{"compound": "hcp holmium", "experiment": "a = 3.578, c = 5.618 Å (hcp, 297 K)", "method": "RPBE", "lattice constant a [Å]": 3.654, "lattice constant c [Å]": 5.674}
{"compound": "L12 FeNi3", "space_group": "#221", "experiment": "C44 = 123 GPa (rectangular parallelepiped resonance)", "method": "r2SCANh", "elastic constant C33 [GPa]": 280, "elastic constant C44 [GPa]": 143, "elastic constant C66 [GPa]": 143}
{"compound": "C15 GdIr2", "experiment": "formation enthalpy = -210 kJ/mol, or -0.71 eV/atom (powder, direct synthesis calorimetry)", "method": "revPBE", "formation energy [eV/atom]": -0.77}
{"compound": "trigonal trimagnesium dibismuthide", "method": "rev-vdW-DF2", "elastic constant C33 [GPa]": 70.3, "elastic constant C44 [GPa]": 13.8, "elastic constant C66 [GPa]": 14.9}
{"compound": "BaNd2ZnO5", "space_group": "#140", "experiment": "volume = 14.72 Å³/atom (diffraction)", "method": "r2SCAN+D4", "volume [Å³/atom]": 14.6}
{"compound": "α-cuprous azide", "system": "geometry: r2SCAN", "experiment": "band gap = 4.17 eV", "method": "r2SCAN0", "calculated least direct gap [eV]": 3.20}
{"compound": "Ba5Nb4O15", "space_group": "P-3m1", "system": "on the r2SCAN structure", "experiment": "band gap = 3.59 eV (powder, UV-vis diffuse reflectance)", "method": "PBE0", "calculated band gap [eV]": 4.90}
{"compound": "KAg2SbS3", "space_group": "#2", "experiment": "volume = 24.70 Å³/atom (293 K, diffraction)", "method": "RPBE", "volume [Å³/atom]": 28.0}